1. PtCu2Al3 intermetallic [P-3m1, #164]: BEEF-vdW V/N 13.9 Å3/atom
2. CdSeO4 [Cmcm, #63]: GW (G₀W₀@r²SCAN) calculated bandgap energy 4.57 eV
3. cesium manganese chloride Cs2MnCl4 [I4/mmm, #139]: PBEsol (remark: not the ground state) elastic stiffness constant C33 37.60 GPa, elastic stiffness constant C44 4.83 GPa, largest local spin magnetic moment μ_spin 4.451 μ_B, ν (Hill average) 0.314, longitudinal acoustic velocity (polycrystalline average) 3.023 km s⁻¹, vt (polycrystal) 1.574 km s⁻¹; vs experiment: ordered moment 4.9 μB (α (low-temperature, K2NiF4 type), for Mn, 4.2 K, neutron diffraction)
4. YRu2Cu3 intermetallic [P6/mmm, #191]: PET-OMat-S (machine-learned potential) compression modulus 137 GPa
5. Mo4Pd5Pt3 [C2]: PBEsol formation energy -0.26 eV per atom
6. Ta2W3Pb intermetallic [Cmmm, #65]: PBEsol V/N 17.3 Å3/atom
7. copper nickel selenide CuNi2Se4 [C2/m, #12], on the lattice of CuFe2Se4: LDA DOS near EF (about ±0.2 eV) 0.657 states/eV per atom
8. CO2 [P42/mnm, #136]: vdW-DF3-opt1 V/N 13.4 Å3/atom; vs experiment: CO2 (Pa-3): volume 14.82 Å³/atom (150 K, diffraction)
9. Heusler GaMnCo2 [Fm-3m, #225], +3.6% biaxial strain in the (001) plane: optB88-vdW+SOC net magnetization 1.02 μ_B/atom; vs experiment: unstrained GaMnCo2 (L2_1 full Heusler, Fm-3m): saturation moment per atom 0.975 μB (single crystal, 50 K, vibrating sample magnetometry)
10. calcium cadmium oxide CaCd2O3 [Cmmm, #65]: LDA DOS near EF (about ±0.2 eV) 0.131 states/eV per atom
11. cadmium mercury zinc telluride Cd2HgZn2Te5 [R3m, #160]: MACE-MPA-0 (machine-learned potential) V/N 34.0 Å3/atom
12. C10H24Cu2N4O8 [P-1, #2], at 4 GPa: r²SCAN+D3(BJ) (remark: not the ground state; doubtful: two programs disagree under rVV10) reciprocal of the direction-averaged inverse hole effective mass 2.503 m₀, largest local spin magnetic moment μ_spin 0.642 μ_B